* hexagonal CaSn2P2 (P63/mmc), scheme: MBD-FI, parts: layers: HSE06+MBD-FI (on r²SCAN+rVV10's structures, with its gain from restacking) E_exf (HSE06+MBD-FI) 23.2 meV/Å²
* trigonal LiBi9Si6O26(0001) (P3): r2SCAN (remark: may be polar) surface energy σ 0.84 J/m²
* trigonal DySnSbO6 (P312): r2SCAN E_f -2.35 eV per atom
* monoclinic Ca8Mn8TiSi7O32 (Cm): HSE06 cell volume per atom 12.9 Å³ per atom
* tetragonal MgAl2Po4 (I-4): r²SCAN+rVV10 cell volume per atom 34.9 Å³ per atom
* Sr2Cu3O5 (Cmmm): r²SCAN+U maximum local magnetic moment 0.58 Bohr magnetons, magnetization 0.00 T, lowest energy among non-FM spin configurations, referenced to FM -148 meV per magnetic atom
* AgAlSiSe4 (I-4): r²SCAN+rVV10 calculated band-gap energy 1.50 eV
* Ag2GaAlO4 (P-3m1): G0W0 from r²SCAN (with r²SCAN's spin-orbit coupling added) calculated lowest direct G₀W₀ quasiparticle gap including SOC 4.00 eV, calculated energy of the minimum direct gap above Eg in G₀W₀ with SO coupling 1.52 eV
* Cu2HgIn2S5 (C2221): HSE06 calculated minimum direct energy gap 0.97 eV, calculated band gap with SOC 0.96 eV
* rhombohedral Ca7MgZr8(BO3)16 (R-3), nonmagnetic calculation: PBE0 cell volume per atom 11.2 Å³ per atom
* monoclinic Mg2Si5N8(010) (P21): r2SCAN (remark: may be polar) surface energy σ 2.44 J/m²
* tetragonal Tc3FeGa4(111) (P4/mmm): r2SCAN E_vac − EF 4.35 eV
* LiSrBi (Pnma): r2SCAN magnetization M 0.00 Bohr magnetons per atom
* zinc-blende magnesium sulphide: r2SCAN cell volume per atom 22.6 Å³ per atom [experiment: MgS (Fm-3m): volume 17.61 Å³/atom (diffraction)]
* Zr4PdCu3 (Pmm2), (100) surface: r2SCAN surface energy σ 1.78 J/m²
* tetragonal ZrAl2Ge(112) (I4/mmm): PBEsol E_vac − EF 4.28 eV
* anti-K2NiF4-type Ca4Bi2O, neutral Ca monovacancy: r2SCAN M_tot(with vacancy) − M_tot(pristine) 0.00 Bohr magnetons
* chalcopyrite CdSnP2 (I-42d), neutral Cd vacancy, Cd-rich: r2SCAN formation energy 3.00 eV
* tetragonal KAg2PS4 (I-42m): r²SCAN+rVV10 elongation of the Wulff shape 1, flatness of the equilibrium crystal habit 1.021, fraction of the Wulff shape covered by the predominant {hkl} family 47 %, average surface energy γ_avg of the Wulff particle 0.37 J/m², energy of formation of a 5 nm nanocrystal -0.525 eV per atom, sphericity of the equilibrium crystal shape 0.90
* thortveitite-type manganese(II) pyrovanadate(111): r²SCAN+U surface energy σ 0.67 J/m²
* tetragonal LiCuIn4(001) (I4/mcm): r2SCAN (remark: on (001), C next to Li, O to In and Li) energy barrier for CO2 dissociation from the molecularly adsorbed state (r²SCAN) 1.43 eV, r2SCAN CO2(g) dissociative chemisorption barrier 1.154 eV, final-state energy for CO2 dissociation onto adjacent sites (r2SCAN) 0.57 eV, DFT-r2SCAN transition-state energy for bond cleavage in CO2 1.15 eV
* triclinic Zn12Ge5O20(CO4) (P1), (010) surface plane: r2SCAN surface energy σ 0.99 J/m²
* Mn2Ga2Sn (C2/m): r2SCAN E_f -0.02 eV per atom
* pyroxene-type BiGaO3: HSE06+D3 E_f -1.60 eV per atom
* rhombohedral SmThN2(10-14) (R-3m): r2SCAN surface energy σ 1.11 J/m²
* tetragonal Ba4LaIn4Bi5 (P4nc): r²SCAN+rVV10 magnetization M 0.00 Bohr magnetons per atom
* tetragonal AgHg8Cd23Te32 (P-42m): r²SCAN+rVV10 modulus of elasticity in shear 11 GPa, E-modulus 31 GPa
* orthorhombic La2In3Sn3 (Pmmm): r2SCAN magnetization M 0.00 Bohr magnetons per atom
* cubic In7CrSi4F24 (P-43m): PBE0 crystallographic density Dx 3.83 g cm⁻³, ΔE vs. competing phases 76 meV per atom
* orthorhombic NiRh2 (Immm): OFR2 crystallographic density Dx 11.63 g cm⁻³, electronic density of states at the Fermi level N(EF) 1.62 per eV per atom
* Zr2Cd (I4/mmm): r2SCAN bulk modulus 86 GPa
* cubic Fe2HfAl(331) (Fm-3m): r2SCAN E_vac − EF 3.90 eV